{"formula": "Ba2SnO4", "sg": "Pbam", "xc": "MACE-MPA-0 (machine-learned potential)", "atomic volume [Å³ per atom]": 17.7, "observed": "Ba2SnO4 (I4/mmm): volume 16.17 Å³/atom (diffraction)"}
{"formula": "Ba2AgAuO4", "sg": "C2/m, No. 12", "xc": "MACE-MPA-0 (machine-learned potential)", "atomic volume [Å³ per atom]": 18.7}
{"formula": "LaCaSi4", "sg": "I-4m2, No. 119", "xc": "LDA", "atomic volume [Å³ per atom]": 20.3}
{"formula": "Zr2AgAl3", "sg": "R-3m, No. 166", "xc": "PBEsol", "atomic volume [Å³ per atom]": 17.5}
{"formula": "WPt4Al3", "sg": "P4/mmm, No. 123", "xc": "r2SCAN-L", "atomic volume [Å³ per atom]": 14.8}
{"formula": "EuBi2O4I", "sg": "P4/mmm, No. 123", "xc": "r2SCAN", "atomic volume [Å³ per atom]": 18.9, "observed": "volume 18.52 Å³/atom (diffraction)"}
{"formula": "Y6WO12", "sg": "R-3, No. 148", "case": "(11-20) in-plane biaxial strain of +3%", "xc": "PET-MAD-S 1.6 (machine-learned potential)", "atomic volume [Å³ per atom]": 14.0, "observed": "unstrained Y6WO12 (R-3): volume 13.48 Å³/atom (diffraction)"}
{"formula": "MgO2 (magnesium peroxide)", "sg": "Cmcm, No. 63", "xc": "r2SCAN", "atomic volume [Å³ per atom]": 10.1}
{"formula": "SrV2PdO8", "sg": "P-3", "xc": "r2SCAN+D3(BJ)-ATM", "atomic volume [Å³ per atom]": 13.1}
{"formula": "SrO (strontium oxide)", "sg": "P63/mmc, No. 194", "xc": "PBEsol+D3(BJ)", "atomic volume [Å³ per atom]": 16.1, "observed": "SrO (Fm-3m): volume 14.99 Å³/atom (diffraction)"}
{"formula": "CaBiO2Cl", "sg": "P21/m, No. 11", "xc": "PBEsol", "atomic volume [Å³ per atom]": 19.4}
{"formula": "Hf2Pd3PtAu2", "sg": "C222", "xc": "PET-OMAD-S (machine-learned potential)", "atomic volume [Å³ per atom]": 16.2}
{"formula": "Ag2CdGeSe2Te2", "sg": "C2, No. 5", "xc": "r2SCAN", "atomic volume [Å³ per atom]": 29.2}
{"formula": "Ba2BiTaO6", "sg": "R-3", "case": "+1% biaxial strain in the (10-10) plane", "xc": "PBEsol", "atomic volume [Å³ per atom]": 15.6}
{"formula": "InSe (indium monoselenide)", "sg": "Pnnm, No. 58", "xc": "PBEsol", "atomic volume [Å³ per atom]": 25.5}
{"formula": "SnHgS2", "sg": "P3m1", "xc": "r2SCAN", "atomic volume [Å³ per atom]": 28.1}
{"formula": "AlS (aluminum monosulfide)", "sg": "R-3m, No. 166", "xc": "LDA", "atomic volume [Å³ per atom]": 20.9}
{"formula": "MoCu2", "sg": "I4/mmm", "xc": "r2SCAN", "atomic volume [Å³ per atom]": 12.9}
{"formula": "Ni2Al", "sg": "Cmc21", "case": "at 10 GPa", "xc": "PBEsol", "atomic volume [Å³ per atom]": 11.0}
{"formula": "In5NP3As", "sg": "Imm2, No. 44", "xc": "r2SCAN", "atomic volume [Å³ per atom]": 23.8}
{"formula": "ScRhZnAu", "sg": "Pmmm, No. 47", "xc": "r2SCAN", "atomic volume [Å³ per atom]": 15.9}
{"formula": "Sc2Hf2O7", "sg": "C2/m, No. 12", "xc": "r2SCAN+D3(BJ)-ATM", "atomic volume [Å³ per atom]": 14.4}
{"formula": "TaNb2W3", "sg": "P4/mmm", "xc": "optB88-vdW", "atomic volume [Å³ per atom]": 17.0}
{"formula": "cubic BAs", "sg": "F-43m", "case": "-3% uniaxial strain along [001]", "xc": "r2SCAN", "atomic volume [Å³ per atom]": 13.4, "observed": "unstrained BAs (F-43m): volume 13.63 Å³/atom (diffraction)"}
{"formula": "Lu2CS", "sg": "P63/mmc, No. 194", "xc": "PBEsol", "atomic volume [Å³ per atom]": 16.9}
{"formula": "Mg3Sr3As4P2", "sg": "P-62m, No. 189", "xc": "LDA", "remark": "doubtful: the cells may differ in a second way, such as a distortion that only some of them made, so their differences needn't come from the stated change", "atomic volume [Å³ per atom]": 23.7}
{"formula": "ordered Na0.8K0.2H", "sg": "R-3m, No. 166", "xc": "r2SCAN", "atomic volume [Å³ per atom]": 15.3}
{"formula": "2H-molybdenum ditelluride", "sg": "P63/mmc, No. 194", "case": "(0001) in-plane biaxial strain of -1%", "xc": "r2SCAN+rVV10", "atomic volume [Å³ per atom]": 25.4, "observed": "unstrained MoTe2 (P63/mmc): volume 24.96 Å³/atom (diffraction)"}
{"formula": "Lu3Sc3TaO12", "sg": "R3, No. 146", "xc": "PBEsol", "atomic volume [Å³ per atom]": 11.9}
{"formula": "Ti2MoGa", "sg": "P4/mmm", "xc": "MS1", "atomic volume [Å³ per atom]": 15.8}
{"formula": "MgHg5S3Se3", "sg": "P3m1", "xc": "PET-MAD-S 1.6+D3(BJ) (machine-learned potential)", "atomic volume [Å³ per atom]": 26.9}
{"formula": "Tl2GeS", "sg": "I-42d", "xc": "PET-MAD-S 1.6 (machine-learned potential)", "atomic volume [Å³ per atom]": 30.1}